Calculated properties

[EAM (force field)] Fe4Co5Al3 (space group Imm2): bulk modulus = 169 GPa
[r2SCAN meta-GGA] RbNaHg2Br6 (space group R-3): calculated band gap = 2.59 eV
[r2SCAN meta-GGA] Ga6Al2P5Sb3 (space group R3m), S substituting for P (site 1 of 5), 6.67% S: unit-cell parameter a = 4.066 Å, unit cell dimension c = 79.16 Å, average distance from the dopant site to its 4 nearest neighbors = 2.519 Å, lattice volume change on a per-atom basis = 0.645 %
[HSE06 hybrid DFT] Cs4RuO4 (space group I4/m), (001) surface, 5.9 Å film (remark: not the ground state): surface energy σ = 0.12 J/m2
[optB88-vdW] 1T-ZrTe2 (space group P-3m1): electronic density of states near the Fermi level (within about 0.4 eV) = 0.297 states/eV per atom
[CAM-B3LYP] zinc molybdenum oxide (space group P2_1/c): calculated widest DOS gap near the Fermi level EF = 9.177 eV, calculated E_LUMO − E_HOMO = 9.177 eV; vs observed: ZnMoO4 (P2/c): optical gap 3.17 eV (at an unstated temperature, by optical absorption, on a powder of microcrystals)
[r2SCAN+SOC] NbWO4 (space group I4_1md), V_Nb^×, relative to the pure elements, supercell of 36 atoms (remark: doubtful: it includes the strain energy of another functional's geometry): defect formation enthalpy ΔHf = 3.54 eV
[DFT (PBEsol)] Y2Ir4NiGa3 (space group C222), Ge_Ga (4-fold site), on 1 of 9 sublattice sites: electronic density of states near the Fermi level (within about 0.4 eV) = 0.663 states/eV per atom
[MACE-MPA-0 (machine-learned potential)] ZrIrCoZn (space group F-43m), (110) slab, d_slab = 8.7 Å: surface energy σ = 1.71 J/m2
[optB86b-vdW] BaCaCu2Si2 (space group P-3m1), Ca_i^×, relative to the pure elements, supercell of 24 atoms (remark: doubtful: it includes the strain energy of another functional's geometry): defect formation enthalpy ΔHf = 2.44 eV
[r2SCAN meta-GGA] IrRh2Pt (space group P4/mmm), (110) slab, d_slab = 7.6 Å: mean distance to the closest neighbouring atom = 2.629 Å, extent of the slab's atomic coordinates along the surface normal = 5.692 Å, minimum atomic pair distance r_min = 2.595 Å
[r2SCAN+SOC] Ta3Ru (space group Pm-3n), N_i^×, cell size N_atoms = 32: electronic density of states near the Fermi level (within about 0.4 eV) = 0.566 states/eV per atom
[HSE06 hybrid DFT] Ba2SrHf2O7 (space group I4/mmm), La_Ba, on 1 of 4 sublattice sites (remark: doubtful: it includes the strain energy of another functional's geometry): substitution energy = 1.11 eV
[DFT-LDA] Cu2CdGeTe4 (space group I-42m), Mn substituting for Cd, 1 in 5 (remark: doubtful: it includes the strain energy of another functional's geometry): substitution energy = 1.43 eV
[DFT-LDA] Sc2Zn2Sn (space group C2/m): electronic density of states near the Fermi level (within about 0.4 eV) = 0.720 states/eV per atom
[rev-vdW-DF2] Ta2Se (space group P4/nmm), Ir substituting for Ta (13-fold site), 1 in 16: electronic density of states near the Fermi level (within about 0.4 eV) = 0.552 states/eV per atom
[BEEF-vdW] laitakarite (Bi4Se3) (space group R-3m), Lu_Bi (3-fold site), on 1 of 16 sublattice sites: substitution energy = -0.47 eV
[r2SCAN meta-GGA] Ga2TeSe4 (space group I4/m): hole effective mass (harmonic mean over directions) = 1.020 m0, G_Hill = 21.25 GPa, VRH Young's modulus = 48.33 GPa, elastic stiffness coefficient c11 = 50.08 GPa, elastic stiffness coefficient c12 = -6.69 GPa, elastic stiffness coefficient c13 = 11.09 GPa
[HSE06 hybrid DFT] TiPd2Au4 (space group C2/m), (100) slab, d_slab = 4.5 Å: work function Φ = 4.95 eV
[r2SCAN meta-GGA] Ag2ZnSiS4 (space group Pc), Cd_Ag (site 1 of 2), on 1 of 8 sublattice sites: calculated widest DOS gap near the Fermi level EF = 1.841 eV, calculated E_LUMO − E_HOMO = 0.000 eV; vs observed: undoped Ag2ZnSiS4 (Pc): optical gap 3.28 eV
[r2SCAN meta-GGA] Ge2SbTe2Se (space group Pm) (remark: doubtful: it includes the strain energy of another functional's geometry): enthalpy of formation = -0.03 eV per atom
[DSH] MgInBr3 (space group Pnma), V_Mg^×, cell size N_atoms = 40: calculated widest DOS gap near the Fermi level EF = 2.628 eV, calculated E_LUMO − E_HOMO = 2.628 eV
[DFT (PBEsol)] Y3PdZn3Ge2 (space group P-62m): elastic stiffness coefficient c33 = 149.5 GPa, elastic stiffness coefficient c44 = 77.32 GPa, Poisson's ratio (Voigt–Reuss–Hill average) = 0.270, longitudinal wave velocity of the polycrystalline aggregate = 4.809 km s⁻¹, polycrystalline transverse sound velocity = 2.699 km s⁻¹, ΘD (elastic) = 335.3 K
[DFT (PBEsol)] CuNiAl4Ru4 (space group P4/m): electronic density of states near the Fermi level (within about 0.4 eV) = 0.718 states/eV per atom, energy of mixing ΔE_mix (reference states: CuAl2Ru2 and NiAl2Ru2, both in space group P4/m) = -3.152 meV atom⁻¹
[rMS-RPBEl] AuHf (space group P4/nmm), (001) surface, 6.3 Å film: electronic density of states near the Fermi level (within about 0.2 eV) = 1.942 states/eV per atom
[HSE06 hybrid DFT] RbKMg2Bi2 (space group P4mm), Ca substituting for K, 1 in 4: calculated widest DOS gap near the Fermi level EF = 0.612 eV, calculated E_LUMO − E_HOMO = 0.000 eV
[rev-vdW-DF2] LaPtSiGe (space group Amm2): electronic density of states near the Fermi level (within about 0.4 eV) = 0.382 states/eV per atom
[r2SCAN meta-GGA] BeHg3S4 (space group P-43m): enthalpy of formation = -0.41 eV per atom
[HSE06 hybrid DFT] CaGe3, thin film exposing the (101) face, approximately 13 Å thick, with Si on the outermost Ge sites: calculated band gap = 0.00 eV
[DFT (PBEsol)] ZrBrCl, atomically thin sheet (remark: doubtful): electron affinity = 3.06 eV
[r2SCAN+rVV10] YCu4Ga8 (space group C2/m), Au_Cu, on 1 of 8 sublattice sites: electronic density of states near the Fermi level (within about 0.4 eV) = 0.272 states/eV per atom
[DFT (PBEsol)] NbRhSi (space group Pnma), V_Rh^×, relative to the pure elements, supercell of 24 atoms: defect formation enthalpy ΔHf = 3.08 eV